compound & symmetry & case & theory & result & expt. \\
\hline
CoO2 & - & freestanding sheet, 2L, θ = 180°, O atop O & DFT (LDA) & density of states N(E) averaged over approximately EF ± 0.2 eV 0.876 states/eV per atom; spin polarisation in the vicinity of the Fermi level -50.51 %; largest on-site spin moment 0.614 Bohr magnetons & - \\
C15 MgZn2 & Fd-3m & - & PET-MAD-S 1.6 (machine-learned potential) & volume 16.0 Å³ per atom & MgZn2 (P63/mmc): volume = 16.23 Å³/atom (diffraction) \\
ScAlO3 & Cm & - & DFT (PBEsol) & formation enthalpy -3.24 eV atom⁻¹ & - \\
Ru4Ir2CoNi & Pmmn & superlattice period 2 + 2 & DFT (LDA) & density of states N(E) averaged over approximately EF ± 0.4 eV 1.308 states/eV per atom & - \\